{"compound": "rutile TiO2", "space_group": "P42/mnm", "method": "AM05", "calculated direct band gap [eV]": 1.839, "measured": "smallest direct gap 3.2 eV (rutile)"}
{"compound": "CaS2", "space_group": "C2/c", "method": "HSE", "calculated bandgap [eV]": 2.30}
{"compound": "Cr6N", "space_group": "P-31m, #162", "system": "at the lattice parameters of Cr6O", "method": "GGA-PBEsol", "calculated bandgap [eV]": 0.00}
{"compound": "Al4NAs2P", "space_group": "P3m1, #156", "method": "SCAN+rVV10", "V/N [Å³/atom]": 18.7}
{"compound": "half-Heusler titanium cobalt antimonide", "space_group": "F-43m, #216", "method": "PET-OMAD-S (machine-learned potential)", "average κ_L at 300 K [W/mK]": 18.56, "orientation-averaged phonon thermal conductivity at 300 K for isotopically pure material [W/mK]": 18.91, "measured": "thermal conductivity 25 W/(m K) (300 K)"}
{"compound": "MgCd2S2Se", "space_group": "Imm2, #44", "method": "r²SCAN+rVV10", "V/N [Å³/atom]": 25.3}
{"compound": "HfZr2CN2", "space_group": "I4mm, #107", "method": "HSE", "electronic density of states near the Fermi level (within about 0.2 eV) [states/eV per atom]": 0.202}
{"compound": "Al5P4As", "space_group": "Imm2", "method": "r²SCAN", "V/N [Å³/atom]": 20.9}
{"compound": "hafnia", "space_group": "P42/nmc, #137", "method": "PET-OMAD-S (machine-learned potential)", "average κ_L at 300 K [W/mK]": 3.949, "lattice thermal conductivity perpendicular to the c axis at 300 K [W/mK]": 4.301, "lattice contribution to the c-axis thermal conductivity at 300 K [W/mK]": 3.245, "orientation-averaged phonon thermal conductivity at 300 K for isotopically pure material [W/mK]": 3.952, "measured": "HfO2 (monoclinic, P21/c): thermal conductivity 1.14 W/(m K); HfO2 (phase not stated): thermal conductivity 1.14 W/(m K) (298 to 698 K), thermal conductivity 1.7 W/(m K) (typical insulator ceramic)"}
{"compound": "Na2HfF6", "space_group": "P-62m", "method": "BLYP", "electron effective mass [mₑ]": 0.60}
{"compound": "C54 RuAl2", "system": "(001) plane strained biaxially by -1%", "method": "PET-MAD-S 1.6 (machine-learned potential)", "lowest optical phonon frequency at Γ (imaginary shown as negative) [cm^-1]": 127.9}
{"compound": "SrSnHgO2Cl2", "space_group": "Cm, #8", "method": "MACE-MPA-0 (machine-learned potential)", "V/N [Å³/atom]": 22.4}
{"compound": "CrCoPd2", "space_group": "P4/mmm, #123", "method": "HSE", "remark": "doubtful: it relaxed to a cell whose proportions differ from the given one's by over 8%", "net magnetic moment μ [μ_B/atom]": 1.65}
{"compound": "Hf3S3Se2Te", "space_group": "P3m1, #156", "system": "(0001) plane strained biaxially by +1.5%", "method": "r²SCAN+D3(BJ)", "V/N [Å³/atom]": 25.2}
{"compound": "InNiBi", "space_group": "F-43m, #216", "method": "SOGGA", "electronic density of states near the Fermi level (within about 0.4 eV) [states/eV per atom]": 0.461}
{"compound": "Lu2Ni2Te", "space_group": "P-6m2", "method": "r²SCAN", "K_0 [GPa]": 88}